DFT results

Mg1 S3 Zn2 [I-4m2], neutral S vacancy (VS) (next to 4 Zn), 30-atom supercell, referenced to the pure elements; PBEsol+D3(BJ) (remark: doubtful: it includes the strain energy of another functional's geometry); formation enthalpy: 4.31 eV
Ga1 In3 S1 Se3, neutral Se-on-S antisite (SeS) in a sheet, calculated in a cell of 32 atoms; HSE06; calculated largest gap near EF: 2.372 eV; calculated ε(lowest unoccupied) − ε(highest occupied): 2.372 eV
Ba3 Bi4 O10 Sr1 [Pmc21]; PBEsol; cell volume per atom: 20.5 A^3/atom
MgTaIr2 [P4/mmm], (110) surface, 4.2 Å film; vdW-DF3-opt1; electronic DOS in a window of about ±0.2 eV centered on the Fermi energy: 0.665 states/eV per atom
I1 S1 Sb1 [C2/m], As on the S site (AsS), on 1 of 12 sublattice sites; HSE06+D3(BJ) (remark: doubtful: it includes the strain energy of another functional's geometry); ΔE_sub: 1.96 eV
Zr5Al4 [P63/mcm]; r2SCAN; lattice parameter a: 8.436 Å; c: 5.793 Å [experiment: a = 8.447, c = 5.81 Å]
quadruple perovskite CeMn4Cu3O12, Li on the Cu site (LiCu), on 1 of 6 sublattice sites; PBEsol; lattice parameter a: 7.191 Å; ⟨d⟩ from the doped site to its 4 NNs: 1.993 Å; relative change in volume per atom: -0.797 %
Ba1 O6 Sr1 Ti2 [P4mm]; r2SCAN; cell volume per atom: 12.4 A^3/atom